Simulation summary

| Crystal | Symmetry | Case | Theory | Remark | Result | experiment |
|---|---|---|---|---|---|---|
| Rh3Te8 | R-3 | -1.5% uniaxial strain along [1-100] | PW91 | - | density of states within about 0.4 eV of the Fermi energy 0.363 states/eV per atom; energy difference ΔE with respect to the unstrained lattice 1.730 meV per atom; stress along the uniaxial loading direction (positive for tension) -1.420 GPa | - |
| cubic V4GaS8 | - | uniaxial strain ∥ [001]: +1.2% | LDA | doubtful: the average over energy may be far from the value at the Fermi level itself, and can even change the other way | density of states within about 0.4 eV of the Fermi energy 0.511 states/eV per atom; spin polarisation near the Fermi level -12.59 % | - |
| Sr2Cu3InO7 | Pmmm | at 2 GPa | PBEsol+D3(BJ)+U | - | density of states within about 0.4 eV of the Fermi energy 0.257 states/eV per atom | - |
| Ta6CP5 | P2/m | - | LDA (VWN) | - | density of states within about 0.4 eV of the Fermi energy 0.541 states/eV per atom | - |
| Ti4Nb3Al9 | P4/mmm | biaxially strained by -2% in the (001) plane | PBEsol | - | density of states within about 0.4 eV of the Fermi energy 0.630 states/eV per atom; mean in-plane stress σ_∥ (positive = tensile) -4.811 GPa | - |
| ZrAs2 (zirconium diarsenide) | Pnma | - | PBE | - | density of states within about 0.4 eV of the Fermi energy 0.193 states/eV per atom | - |
| Ga6Se2Te7 | C2/m | - | LDA | - | density of states within about 0.4 eV of the Fermi energy 0.396 states/eV per atom | - |
| TiTa | Pmmn | - | revPBE | - | density of states within about 0.4 eV of the Fermi energy 1.247 states/eV per atom | - |
| TaNbW2S8 | Pmm2 | +1.5% biaxial strain in the (010) plane | GFN1-xTB (tight binding) | - | density of states within about 0.4 eV of the Fermi energy 0.538 states/eV per atom; energy difference ΔE with respect to the unstrained lattice 5.068 meV per atom; mean in-plane stress σ_∥ (positive = tensile) 2.806 GPa | - |
| Hf4ZrNbN6 | P3m1 | +1.5% biaxial strain in the (0001) plane | SCAN | - | density of states within about 0.4 eV of the Fermi energy 0.312 states/eV per atom | - |
| Hf2W2AlC3 | P-3m1 | - | PBE | - | density of states within about 0.4 eV of the Fermi energy 0.337 states/eV per atom | - |
| ordered Si1.5Ge0.5C | P6_3mc | - | LDA | doubtful: the average over energy may be far from the value at the Fermi level itself, and can even change the other way | density of states within about 0.4 eV of the Fermi energy 0.273 states/eV per atom | - |
| Ti2NbN3 | Pmmm | shear strain of +0.75% between the [001] and [010] directions | r2SCAN | - | density of states within about 0.4 eV of the Fermi energy 0.427 states/eV per atom; energy difference ΔE with respect to the unstrained lattice 0.258 meV per atom; shearing stress (τ) 1.082 GPa | - |
| GeInSb3Te7 | P3m1 | - | WC | - | density of states within about 0.4 eV of the Fermi energy 0.208 states/eV per atom | - |
| CrFeNi2P2 | P-62m | +3% biaxial strain in the (0001) plane, other dimensions held | PBE | - | density of states within about 0.4 eV of the Fermi energy 0.754 states/eV per atom; spin polarisation near the Fermi level -22.77 %; max. atomic spin moment m_s 2.558 Bohr magnetons; mean in-plane stress σ_∥ (positive = tensile) 8.732 GPa | - |
| Cr2As | P4/nmm | biaxially strained by +1% in the (001) plane | PBE | doubtful | density of states within about 0.4 eV of the Fermi energy 0.946 states/eV per atom; max. atomic spin moment m_s 1.428 Bohr magnetons | unstrained Cr2As (Cu2Sb type, P4/nmm): ordered moment 0.4 μB (for Cr, site M(I)) |
| NaGe5 | P-42_1m | uniaxial strain ∥ [110]: +2% | r2SCAN+rVV10 | - | density of states within about 0.4 eV of the Fermi energy 0.186 states/eV per atom | - |
| Cu2SbBr | P3m1 | - | PBE+D3 | - | density of states within about 0.4 eV of the Fermi energy 0.412 states/eV per atom | - |
| VW2NbS8 | Pmm2 | - | PBE+D3(BJ) | doubtful | density of states within about 0.4 eV of the Fermi energy 0.438 states/eV per atom; spin polarisation near the Fermi level -4.02 %; max. atomic spin moment m_s 0.214 Bohr magnetons | - |
| ordered NbW0.5Mo0.5Se4 | Imm2 | biaxially strained by -3% in the (010) plane | PBE+D3(BJ) | - | density of states within about 0.4 eV of the Fermi energy 0.433 states/eV per atom; energy difference ΔE with respect to the unstrained lattice 25.83 meV per atom; mean in-plane stress σ_∥ (positive = tensile) -6.890 GPa | - |
| L10 PdFe | - | alternating spin-up and spin-down (100) planes | PBEsol | - | density of states within about 0.4 eV of the Fermi energy 1.086 states/eV per atom; max. atomic spin moment m_s 2.880 Bohr magnetons; energy relative to the ferromagnetically initialized state 95.89 meV per Fe atom | PdFe (P4/mmm): ordered moment 3.01 μB (for Fe, extrapolated from room temperature to 0 K, by neutron diffraction) |
| ZnMnSeTe | R-3m | alternating spin-up and spin-down (10-10) planes | LDA | - | density of states within about 0.4 eV of the Fermi energy 0.618 states/eV per atom; max. atomic spin moment m_s 3.835 Bohr magnetons; energy difference ΔE with respect to the ferromagnetically initialised state 48.81 meV per Mn atom | - |
| CoNi3Si8 | C2/m | biaxially strained by -0.75% in the (010) plane | PBE | - | density of states within about 0.4 eV of the Fermi energy 0.211 states/eV per atom; energy difference ΔE with respect to the unstrained lattice 1.381 meV per atom; mean in-plane stress σ_∥ (positive = tensile) -2.197 GPa | - |
| ordered GeS1.4Se0.6 | P3m1 | - | PBE+D3(BJ) | - | density of states within about 0.4 eV of the Fermi energy 0.159 states/eV per atom | - |
| RhCoCuNi | C2 | - | PBE | - | density of states within about 0.4 eV of the Fermi energy 1.286 states/eV per atom; spin polarisation near the Fermi level -48.80 %; max. atomic spin moment m_s 1.916 Bohr magnetons; ΔE relative to the Pmm2 ordered structure (50% unlike pairs) -17.41 meV per atom | - |
| Sn (tin) | Immm | - | r2SCAN+SOC | - | density of states within about 0.4 eV of the Fermi energy 0.528 states/eV per atom | - |
| Ti6CN5 | C2/m | (100) biaxial strain, ε_∥ = +2.25%, ε_⊥ = 0 | PBEsol | - | density of states within about 0.4 eV of the Fermi energy 0.382 states/eV per atom | - |
| PtNiGe | Pm | (010) biaxial strain, ε_∥ = +1.6%, ε_⊥ = 0 | MS2 | - | density of states within about 0.4 eV of the Fermi energy 0.302 states/eV per atom | - |
| TaP4 | P4/mmm | - | r2SCAN | doubtful | density of states within about 0.4 eV of the Fermi energy 0.338 states/eV per atom | - |
| MgV4O8 | F-43m | - | PBE | - | density of states within about 0.4 eV of the Fermi energy 0.476 states/eV per atom; spin polarisation near the Fermi level 59.48 %; max. atomic spin moment m_s 1.303 Bohr magnetons | - |
| CuO2 (copper peroxide) | Fd-3m | P = 8 GPa | PBE+U | - | density of states within about 0.4 eV of the Fermi energy 0.694 states/eV per atom; spin polarisation near the Fermi level 84.10 %; max. atomic spin moment m_s 0.496 Bohr magnetons | - |
| TaWMo2Se8 | Pmm2 | (010) biaxial strain, ε_∥ = +2.4%, ε_⊥ = 0 | GFN1-xTB (tight binding) | - | density of states within about 0.4 eV of the Fermi energy 0.314 states/eV per atom; energy difference ΔE with respect to the unstrained lattice 11.73 meV per atom; mean in-plane stress σ_∥ (positive = tensile) 3.904 GPa | - |